Calculated properties

[GGA-PBEsol] Be2Sn2P3Sb in C2: calculated smallest direct gap = 0.414 eV
[GGA-PBEsol] barium indium oxide Ba2In2O5 in Ima2, #46, +2.4% uniaxial strain along [100]: calculated smallest direct gap = 0.888 eV [observed: Ba2In2O5 (Ima2): optical gap 2.94 eV (at an unstated temperature, by diffuse reflectance spectroscopy, on a polycrystal)]
[GGA-PBEsol] ordered Rb0.5K2.5P in P3m1, #156, +1.5% biaxial strain in the (0001) plane, other dimensions held: calculated smallest direct gap = 0.272 eV
[AM05] Sn2Ge3SiN8 in R3m, #160, +1.5% uniaxial strain along [0001], other dimensions held: calculated smallest direct gap = 1.394 eV
[HSE] Cu2SiO3 in Imm2 (remark: doubtful): calculated smallest direct gap = 1.450 eV
[HSE] ordered Cd0.25Zn0.75S in P3m1, #156: calculated smallest direct gap = 2.711 eV [observed: Cd0.25Zn0.75S (alloy, P63mc): band gap 3.2 eV (film, optical absorption)]
[HSE] intermetallic ZrAuIn in F-43m, #216, -0.75% biaxial strain in the (111) plane: calculated smallest direct gap = 0.853 eV
[HSE] zircon-type YVO4, +4.5% shear strain between [001] and [100]: calculated smallest direct gap = 4.572 eV, energy relative to the unstrained cell = 4.198 meV/atom, shear stress = 2.254 GPa [observed: unstrained YVO4 (I41/amd): band gap 3.5 eV (host of activated phosphor)]